First-principles data

YLuTa$_{2}$O$_{8}$ (space group C2, monoclinic)
functional: MACE-MPA-0 (machine-learned potential)
G$_{VRH}$: 71.06 GPa
Hill-averaged Young's modulus: 185.3 GPa

WMoO$_{2}$S$_{2}$ (space group P$\bar{6}$m2, hexagonal), under 4 GPa
functional: PBE+D3(BJ)
remark: without LO-TO splitting
ω$_{max}$(Γ): 678 cm⁻¹

Mg$_{2}$CdZnO$_{4}$ (space group Imm2, orthorhombic)
functional: DFT (PBE)
theoretical density: 5.503 g cm⁻³
mean NN distance: 2.116 Å
a: 4.446 Å
lattice constant b: 4.471 Å
cell length c: 17.63 Å

Na$_{4}$Mg$_{2}$CS$_{2}$ (space group P4/mmm, tetragonal)
functional: DFT (PBE)
formation enthalpy: -0.17 eV per atom

GaSe, freestanding sheet
functional: HSE06@PBE
E$_{vac}$ − E$_{VBM}$: 6.32 eV

CuCrO$_{2}$ (space group C2/m, monoclinic), (001)-plane biaxial strain: +1%, cell clamped out of plane
functional: DFT (PBEsol)
maximum atom-resolved spin moment: 2.689 μ_B
strain energy E$_{s}$: 1.549 meV atom⁻¹
mean biaxial stress (tension positive): 2.796 GPa
experimental value: unstrained CuCrO2 (R-3m): ordered moment 2.8 μB (single crystal, for Cr, 5 K, neutron diffraction)

zinc-blende HfN
functional: r2SCAN meta-GGA
density of electronic states g(E) within roughly 0.2 eV on either side of the Fermi level: 0.300 states/eV per atom
average Fermi velocity: 7.706 10⁵ m/s

Fe$_{4}$CoNi (space group Pm, monoclinic), [100]–[010] shear strain: +4.5%
functional: PET-OMat-S (machine-learned potential)
strain energy E$_{s}$: 4.641 meV atom⁻¹
τ: 2.869 GPa